DFT results

## Be2Sn2P3As in C2, +2.4% biaxial strain in the (001) plane
PBEsol results
lowest optical phonon frequency at Γ (imaginary shown as negative): 92.47 cm⁻¹

## strontium lanthanum tin oxide (SrLa2SnO6) in R3, no. 146, using the CaLa2SnO6 cell parameters
r2SCAN+D3(BJ) results
orientationally averaged electronic relative permittivity ε_r,∞: 4.096
direction-averaged n(0): 2.024
birefringence Δn (n_e − n_o): -0.080

## strontium ruthenium iridium oxide (SrRuIrO6) in P312, no. 149
r²SCAN results
remark: doubtful
G_Hill: 40.09 GPa
VRH Young's modulus: 106.4 GPa
elastic stiffness coefficient c11: 225.1 GPa
elastic stiffness coefficient c12: 135.7 GPa
elastic stiffness coefficient c13: 60.92 GPa
elastic stiffness coefficient c33: 95.08 GPa

## Ca2SnO4 in Pbam, -3% biaxial strain in the (001) plane
HSE06 results
a-axis lattice constant: 5.565 Å
b-axis lattice constant: 9.449 Å
c lattice constant: 3.323 Å
mass density: 4.997 g/cc
mean nearest-neighbour (NN) spacing: 2.119 Å
smallest first-neighbour distance of calcium: 2.289 Å
experiment: Ca2SnO4 (orthorhombic Pb2PtO4-type, Pbam): a = 5.75, b = 9.699, c = 3.266 Å (powder XRD, on the paper's own axes)

## calcite (calcium carbonate), +2.25% biaxial strain parallel to (10-10)
MGGAC results
calculated band gap E_g: 6.11 eV

## YScPd2 in Fm-3m
r²SCAN results
remark: without LO-TO splitting
top zone-centre optical mode: 206 cm⁻¹

## Ta-Mn compound TaMn in Pm-3m, no. 221
HSE06 results
DOS near E_F (about ±0.2 eV): 0.175 states/eV per atom
⟨v_F⟩: 8.395 10⁵ m/s

## Ru-Pt-Ag-Al compound RuPtAgAl in F-43m, no. 216
PBEsol results
mean atomic volume: 14.6 Å³/atom

## Na3YO3 in Pm-3m
PET-OMAD-S (machine-learned potential) results
mean atomic volume: 14.2 Å³/atom

## tetragonal yttrium disilicide
SCAN results
DOS near E_F (about ±0.2 eV): 0.408 states/eV per atom

## rubidium silver cadmium telluride (RbAgCdTe2) in I-4m2, no. 119
r2SCAN+D4 results
harmonic average of the effective mass of holes over crystal directions: 0.946 m0

## TiNiCo4 in F-43m
LDA results
net magnetic moment μ: 0.82 Bohr magnetons per atom

## SrRuO3 in Imma
r²SCAN results
remark: without LO-TO splitting
top zone-centre optical mode: 638 cm⁻¹

## Hf-Ru-Rh compound Hf2RuRh in Fm-3m, no. 225
HSE06 results
mean atomic volume: 17.0 Å³/atom

## cesium potassium gallium iodide (Cs2K2GaI5) in C2, no. 5
PBEsol results
formation enthalpy: -1.39 eV atom⁻¹

## Ca-Au-Ga compound Ca2AuGa3 in Cm, no. 8
LDA results
calculated band gap E_g: 0.00 eV

## MgCd2ZnTe4 in Pmm2
r2SCAN-L results
mean atomic volume: 33.2 Å³/atom

## Ti-Mo-Rh compound Ti2Mo2Rh in I4/mmm, no. 139
PET-OMat-S (machine-learned potential) results
mean atomic volume: 15.5 Å³/atom

## La-Ni-Ga compound LaNiGa5 in P4/mmm, no. 123
LDA results
DOS near E_F (about ±0.2 eV): 0.403 states/eV per atom

## molybdenum iridium silicide (Mo2IrSi3) in P4/mmm, no. 123, +3% biaxial strain parallel to (110)
SCAN results
calculated band gap E_g: 0.00 eV

## tantalum tungsten boride (Ta2WB2) in P4/mbm, no. 127
vdW-DF-cx results
DOS near E_F (about ±0.2 eV): 0.225 states/eV per atom

## strontium nickel gold phosphide (Sr2NiAuP2) in P-6m2, no. 187
r²SCAN results
calculated band gap E_g: 0.00 eV

## BaNi2Pb2O7 in I4/mmm
r²SCAN results
remark: not the ground state
lowest optical phonon frequency at Γ (imaginary shown as negative): 66.95 cm⁻¹

## Ni2YGeP in I4mm, no. 107
PBEsol results
lowest optical phonon frequency at Γ (imaginary shown as negative): 116.8 cm⁻¹

## Hf-Au-Cu-In compound HfAuCuIn in F-43m, no. 216, using the HfPdCuIn cell parameters
PBEsol results
resistivity ρ at 300 K: 18.6 μΩ-cm

## zinc oxide (ZnO) in P6_3mc, no. 186, -0.5% biaxial strain parallel to (11-20)
PET-MAD-S 1.6 (machine-learned potential) results
mean atomic volume: 11.7 Å³/atom

## gallium aluminum phosphide (GaAl4P5) in I-4, no. 82, +0.8% biaxial strain parallel to (001)
PET-OMAD-S+D3(BJ) (machine-learned potential) results
mean atomic volume: 20.0 Å³/atom

## cubic perovskite NbBaO3 in Pm-3m, no. 221
PBEsol+SOC results
DOS near E_F (about ±0.2 eV): 0.247 states/eV per atom

## L10 PdPt, using the MnPd cell parameters
mBEEF results
DOS near E_F (about ±0.4 eV): 1.091 states/eV per atom

## Zn2STe in R3m, no. 160
PBEsol on HSE06 bands + spin-orbit coupling results
remark: doubtful
hole drift mobility μ_p (⊥ c, T = 300 K): 217.4 cm2/V·s
hole drift mobility μ_p (∥ c, T = 300 K): 33.91 cm2/V·s
average hole mobility in the strained plane at 300 K: 125.7 cm2/V·s
component of the hole mobility tensor normal to the strained plane at 300 K: 217.4 cm2/V·s

## titanium tin oxide (Ti2Sn2O7) in C2/m, no. 12
MACE-MPA-0 (machine-learned potential) results
bulk modulus: 41 GPa

## yttrium manganese silicide (YMnSi) in P4/nmm, no. 129
r2SCAN+D3(BJ) results
lowest optical phonon frequency at Γ (imaginary shown as negative): 139.1 cm⁻¹